Computed values

tetragonal CaWO4, +2% strain applied along the [001] axis by optB88-vdW → mean atomic volume 13.4 Å3/atom; vs lab value: unstrained CaWO4 (I41/a): volume 13.04 Å³/atom (298 K, diffraction)
MoN [P6_3/mmc], P = 6 GPa by GGA-PBEsol → electronic density of states near the Fermi level (within about 0.2 eV) 0.371 states/eV per atom
CaCu4In [F-43m] by r²SCAN → volumetric mass density 7.291 g/cm^3, mean nearest-neighbour distance 2.680 Å, lattice parameter a 7.196 Å, mean distance between the calcium site and the 16 closest atoms 3.018 Å
Ga4CO4 [I-4] by evGW0@r2SCAN → computed direct band gap 4.071 eV
zircon-type TiSiO4 by DD-PBE0 → computed bandgap 4.35 eV
Li2LuBiTe4 [P2/m] by HSE (remark: doubtful) → electron band mass 0.24 m₀
K2HgTe [Fm-3m] by GGA-PBEsol (remark: without LO-TO splitting) → highest Γ-point phonon frequency 118 1/cm
Ti8PbGe3 [Imm2] by GGA-PBEsol → electronic density of states near the Fermi level (within about 0.4 eV) 0.849 states/eV per atom
TiGeO4 [Cmmm] by DSH → computed bandgap 3.74 eV
BaMgPH [P6_3mc], biaxial ε∥ = -3%, (0001) plane by r²SCAN (remark: without LO-TO splitting) → highest Γ-point phonon frequency 1208 1/cm
HfPt3Zr4N2 [Fmmm] by HSE → mean atomic volume 16.7 Å3/atom
Cs2AuBi [Cmcm] by PET-OMAD-S (machine-learned potential) → ΔHf -0.42 eV atom⁻¹
Ca2PtPd [P4/mmm] by GGA-PBEsol → electronic density of states near the Fermi level (within about 0.2 eV) 0.286 states/eV per atom, mean carrier speed at the Fermi energy 6.455 10⁵ m/s, G_VRH 27.01 GPa, E_Hill 72.04 GPa, second-order elastic constant C11 104.3 GPa, second-order elastic constant C12 62.51 GPa
Cu2Co2PtNi [P4/mmm] by WC → net magnetic moment μ 0.67 μB/atom
ordered Zn0.5Hg0.5Se [Cm], -1% strain applied along the [001] axis by HSE → computed direct band gap 0.953 eV
LaRuC2 [Cmcm] by PET-OMat-S (machine-learned potential) → ΔHf -0.23 eV atom⁻¹
TlGaPAs [R3m] by PET-MAD-S 1.6 (machine-learned potential) → G_VRH 29.54 GPa, E_Hill 76.06 GPa, second-order elastic constant C11 101.5 GPa, second-order elastic constant C12 38.19 GPa, second-order elastic constant C13 34.14 GPa, second-order elastic constant C33 122.0 GPa
KAlSbH [R3m] by GGA-PBEsol → lowest zone-centre optic mode frequency (negative when imaginary) 85.16 1/cm, average high-frequency dielectric constant 7.073, direction-averaged n(0) 2.659, refractive index difference ne − no -0.707
Cd2Mg2STe3 [Amm2] by PET-MAD-S 1.6 (machine-learned potential) → G_VRH 13.85 GPa, E_Hill 37.33 GPa, maximum zone-centre vibrational frequency of the computational cell 287.1 1/cm, Poisson's ratio (Hill) 0.347, vL (polycrystal) 3.616 km s⁻¹, polycrystalline transverse sound velocity 1.749 km s⁻¹
Cd2AgSn [F-43m] by DFT-LDA → ΔHf 0.14 eV atom⁻¹
Rb3NbSeTe3 [R3m], ε_biax = +2.4% in the (0001) plane, all other strains zero by r²SCAN → mean nearest-neighbour distance 2.875 Å, min. Se–1NN distance 2.371 Å, distance from selenium to the furthest atom in its first coordination sphere 2.371 Å
LaAu4Ag2 [I4/mmm] by PET-MAD-S 1.6 (machine-learned potential) → second-order elastic constant C44 20.29 GPa, Poisson's ratio (Hill) 0.365, vL (polycrystal) 3.137 km s⁻¹, polycrystalline transverse sound velocity 1.447 km s⁻¹, ΘD (elastic) 178.2 K
Mg2CdBN3 [P6_3/mmc] by DFT-LDA → mean atomic volume 13.5 Å3/atom
PdNi2Ga [P4/mmm], +1.6% biaxial strain in the (110) plane, other dimensions held by r²SCAN → net magnetic moment μ 0.24 μB/atom